In the lab, PdS2 (Pbca) shows a = 5.46, b = 5.541, c = 7.531 Å (powder, on the paper's own axes) and a density of 4.75 g/cm³. Calculations on palladium disulfide in Pbca with PBEsol yield an a-axis lattice constant of 5.466 angstrom, a b-axis lattice constant of 5.542 angstrom, a lattice parameter c of 7.398 angstrom, a mass per unit volume of 5.054 g/cm3, a ⟨d<sub>NN</sub>⟩ of 2.170 angstrom and a minimum distance between any two atoms of 2.097 angstrom.

With PBEsol, we obtain for the (11-20) surface of SrCa<sub>3</sub>O<sub>4</sub> in R-3m (8.6 Å thick film) a ⟨d<sub>NN</sub>⟩ of 2.307 angstrom, an extent of the slab's atomic coordinates along the surface normal of 7.097 angstrom and a minimum distance between any two atoms of 2.255 angstrom.

With GFN1-xTB (tight binding), we obtain for a neutral C-on-Si antisite (site 6 of 7) in Si7C in Cm (32-atom cell) an average DOS within approximately ±0.4 eV of the Fermi level of 0.254 states/eV per atom.

Calculations on the Ag<sub>Mg</sub> defect (next to 10 Mg and 2 Sn) in Mg<sub>6</sub>SnAs in Amm2 (x_Ag = 4.17%) with PBEsol yield an a-axis lattice constant of 5.028 angstrom, a b-axis lattice constant of 5.973 angstrom, a lattice parameter c of 11.59 angstrom, a mean dopant–neighbour distance over the 12 closest atoms of 3.095 angstrom and a volume change per atom of -1.085 %.

With PBE+D3(BJ), we obtain for a sheet of W3S4Se2 in Cm (1 layer) a cleavage energy of 0.57 J/m^2.

With PBE+D3(BJ), we obtain for the (11-20) surface of Zn<sub>3</sub>S<sub>2</sub>Se in P3m1 (5.8 Å thick film) an ionization potential (IP) of 5.84 eV.

Calculations on the (010) surface of Cs<sub>3</sub>Rb<sub>3</sub>Cl<sub>3</sub>IBr<sub>2</sub> in Cmm2 (8.7 Å thick film) with r²SCAN (remark: doubtful: it includes the strain energy of another functional's geometry) yield an E<sub>surf</sub> of 0.18 J/m^2.

With PBE, we obtain for CuAu-ordered GaAlN<sub>2</sub> in P-4m2 a volume of 11.2 A^3/atom.